According to HSE06, BeZnGeSiAs4 (I-4) has a calculated direct gap Eg,dir of 1.828 eV.

According to PBEsol, orthorhombic BePbS2 (Pmc2_1, no. 26) has an electron effective mass of 0.53 mₑ.

According to PET-OMat-S+D3(BJ) (machine-learned potential), 2H-tungsten(IV) selenide (P6_3/mmc, no. 194) has a direction-averaged lattice contribution to the thermal conductivity at 300 K of 33.35 W/mK, a phonon thermal conductivity κph in the plane normal to c at 300 K of 48.85 W/mK, a lattice thermal conductivity κL along c at 300 K of 2.340 W/mK and a directionally averaged lattice thermal conductivity at 300 K without isotope scattering of 36.36 W/mK. When it is measured, the thermal conductivity is 40 W/(m K) (in the basal plane, 295 K, time-domain thermoreflectance) and the thermal conductivity is 2 W/(m K) (along c, bulk).

According to PBEsol, 4H-carborundum (P63mc starting geometry) has an atomic volume of 10 A^3/atom. In experiments on SiC (R3m), the volume is 10.33 Å³/atom (diffraction).